compound & space group & method & V/N [Å³ per atom] & experiment \\
\hline
La8Co2Ru & C2/m & r2SCAN meta-GGA & 31 & - \\
Gd$_3$UO$_7$ & P$\bar{1}$ & r2SCAN+U & 15 & - \\
Sc$_6$SiTe$_3$Se$_2$ & C2/m & r2SCAN meta-GGA & 23 & - \\
RbK2TaSe4 & I-42m & r2SCAN+rVV10 & 33 & - \\
ThAs & Pm$\bar{3}$m & r2SCAN meta-GGA & 24 & ThAs (Fm-3m): volume 26.62 Å³/atom (diffraction) \\
MnSb$_2$S$_4$ & Pnma & r2SCAN meta-GGA & 23 & volume 22.45 Å³/atom (diffraction) \\
Cs$_2$PbCd$_2$Te$_4$ & C2/m & r2SCAN+rVV10 & 38 & - \\
PdTi4Se8 & R-3m & r2SCAN meta-GGA & 22 & - \\